trigonal PoBiBr (space group No. 156), +3% [11-20] uniaxial strain; r2SCAN+rVV10; calculated smallest direct gap: 0.845 eV
cubic MgSr<sub>3</sub>O<sub>4</sub> (space group No. 221); HSE06; calculated smallest direct gap: 3.544 eV
monoclinic V<sub>2</sub>SnO<sub>6</sub> (space group No. 15), lattice parameters set to SnNb<sub>2</sub>O<sub>6</sub> values; PBEsol; calculated smallest direct gap: 0.850 eV
tetragonal SrRb<sub>2</sub>F<sub>2</sub>I<sub>2</sub> (space group No. 139), lattice parameters set to Rb<sub>2</sub>CaF<sub>2</sub>I<sub>2</sub> values; HSE06; calculated smallest direct gap: 5.229 eV
rhombohedral AlLaO<sub>3</sub>, biaxial ε<sub>∥</sub> = +2%, (10-10) plane; CAM-B3LYP; calculated smallest direct gap: 8.639 eV; vs expt.: unstrained AlLaO3 (R-3c): band gap = 5.6 eV (single crystal, optical measurement)
trigonal W<sub>2</sub>AlLiO<sub>8</sub> (space group No. 164); AM05; calculated smallest direct gap: 4.448 eV
Rb4CsH5 (space group R-3m); DD-r2SCANH; calculated smallest direct gap: 5.095 eV
rhombohedral Al<sub>3</sub>GaInSb<sub>5</sub> (space group No. 160), biaxial ε<sub>∥</sub> = -1.5%, (0001) plane; HSE06; calculated smallest direct gap: 1.047 eV
rhombohedral V<sub>2</sub>Ba<sub>3</sub>O<sub>8</sub> (space group No. 166), biaxial ε<sub>∥</sub> = -2%, (0001) plane; GW (G₀W₀@r2SCAN); calculated smallest direct gap: 6.493 eV; vs expt.: unstrained V2Ba3O8 (rhombohedral, R-3m): optical gap = 4.0 eV (fundamental absorption boundary, optical absorption)
triclinic C<sub>6</sub>H<sub>14</sub>N<sub>4</sub>O<sub>4</sub>Te<sub>2</sub> (space group No. 2), at 1 gigapascals; rev-vdW-DF2; calculated smallest direct gap: 1.481 eV
thortveitite-type Y<sub>2</sub>Si<sub>2</sub>O<sub>7</sub>; r²SCAN; calculated smallest direct gap: 5.443 eV
monoclinic RhCs<sub>3</sub>F<sub>6</sub> (space group No. 12), uniaxial [010] strain of +2%, laterally clamped; HSE06; calculated smallest direct gap: 4.656 eV
Rb3LiAg2Bi2 (space group Pm); DSH; calculated smallest direct gap: 1.443 eV
tetragonal Be<sub>3</sub>Cd<sub>2</sub>Te<sub>5</sub> (space group No. 119); HSE12s; calculated smallest direct gap: 2.524 eV
monoclinic Al<sub>2</sub>InGaN<sub>4</sub> (space group No. 12), lattice parameters set to ScInAl<sub>2</sub>N<sub>4</sub> values; HSE06; calculated smallest direct gap: 3.033 eV
tetragonal ScCs<sub>2</sub>I<sub>5</sub> (space group No. 123), -0.75% [001] uniaxial strain; DSH; calculated smallest direct gap: 4.717 eV
monoclinic Zn<sub>4</sub>HgSeTe<sub>4</sub> (space group No. 8), at 6 gigapascals; r²SCAN; calculated smallest direct gap: 1.251 eV
triclinic C<sub>22</sub>H<sub>12</sub>Se<sub>4</sub> (space group No. 2); LDA; calculated smallest direct gap: 1.564 eV
triclinic C<sub>10</sub>H<sub>22</sub>MgN<sub>4</sub>O<sub>16</sub>P<sub>4</sub> (space group No. 2), at 8 gigapascals; r2SCAN+D3(BJ); calculated smallest direct gap: 4.550 eV
monoclinic ScZn<sub>2</sub>AgSe<sub>4</sub> (space group No. 6); revM11; calculated smallest direct gap: 6.415 eV
tetragonal Cd<sub>2</sub>Pb<sub>3</sub>S<sub>5</sub> (space group No. 139); HISS+SOC; calculated smallest direct gap: 0.885 eV; hole effective mass (harmonic mean over directions): 0.213 m0
triclinic C<sub>2</sub>F<sub>6</sub>Hg<sub>2</sub>O<sub>6</sub>Se<sub>2</sub> (space group No. 2), at 1.5 gigapascals; DD-r2SCANH; calculated smallest direct gap: 5.860 eV
tetragonal PbPtO₄ (space group I4₁md, no. 109); HSE06; calculated smallest direct gap: 2.097 eV
Ba2SnTe3 (space group C2/c), at 4.5 GPa; DSH; calculated smallest direct gap: 2.075 eV